DFT results

Calculations on Ga<sub>3</sub>Al<sub>3</sub>As<sub>2</sub>P<sub>4</sub> (space group Cm) with SevenNet-l3i5 (machine-learned potential) yield a mean atomic volume of 21.6 A^3/atom.
With SevenNet-l3i5 (machine-learned potential), we obtain for MgCuAs (space group P4/nmm) a mean atomic volume of 16.8 A^3/atom. Experiment gives it a volume of 16.31 Å³/atom (diffraction).
With PET-OMat-S (machine-learned potential), we obtain for ZnCd<sub>5</sub>W<sub>2</sub>N<sub>8</sub> (space group P1) a mean atomic volume of 15.3 A^3/atom.
Calculations on ordered HgS<sub>0.2</sub>Se<sub>0.8</sub> (space group R3m) with Stillinger-Weber (force field) yield a mean atomic volume of 27.5 A^3/atom.
Calculations on fcc Ti with DFT (LDA) yield a mean atomic volume of 16.1 A^3/atom. Measurements on Ti (P63/mmc) find a volume of 17.64 Å³/atom (diffraction).
Calculations on β-Al<sub>2</sub>TiO<sub>5</sub> (space group Cmcm) with DFT-r2SCAN yield a mean atomic volume of 10.1 A^3/atom.
Calculations on C (space group Fmmm) with rev-vdW-DF2 yield a mean atomic volume of 8.8 A^3/atom. In the lab, it shows a volume of 8.74 Å³/atom (diffraction).
Calculations on TaGeSi (space group P3212) with DFT-PBEsol yield a mean atomic volume of 15.1 A^3/atom.